Simulation summary

Q: What does r²SCAN give for CrOs (No. 221)?
A: The shear modulus is 75 GPa and the Young's modulus is 205 GPa.

Q: What does r²SCAN give for TiS (titanium monosulphide) (No. 187)?
A: The shear modulus is 107 GPa and the Young's modulus is 259 GPa.

Task: estimate the r²SCAN result for Pr2Fe3Co6Si9 (No. 139).
Answer: shear modulus 112 GPa and Young's modulus 277 GPa

Task: estimate the r²SCAN result for Y3Zn (No. 221).
Answer: shear modulus 21 GPa and Young's modulus 56 GPa

Task: estimate the r²SCAN result for M-type lutetium orthotantalate.
Answer: shear modulus 80 GPa and Young's modulus 207 GPa

Q: What does r²SCAN give for PbHgF6 (No. 38)?
A: The shear modulus is 26 GPa and the Young's modulus is 70 GPa.

Task: estimate the PBE result for KNa5O3 (C2/m).
Answer: shear modulus 17.3 GPa and Young's modulus 42 GPa

Task: estimate the r²SCAN result for PtTiS2 (No. 166).
Answer: shear modulus 44 GPa and Young's modulus 115 GPa

Task: estimate the r²SCAN result for Ca3AlN3 (No. 63) (non-spin-polarized).
Answer: shear modulus 47 GPa and Young's modulus 121 GPa

Task: estimate the r²SCAN result for Ba(N3)2 (P21/m).
Answer: shear modulus 12 GPa and Young's modulus 34 GPa

Q: What does r²SCAN give for LuFe2P2 (No. 139)?
A: The shear modulus is 130.7 GPa and the Young's modulus is 316 GPa.

When Ti (P6/mmm) is measured, the shear modulus is 60 GPa (polycrystal, resonant ultrasound) and the Young's modulus is 152 GPa (polycrystal, resonant ultrasound).
Task: estimate the r²SCAN result for Ti (P6/mmm).
Answer: shear modulus 70 GPa and Young's modulus 177 GPa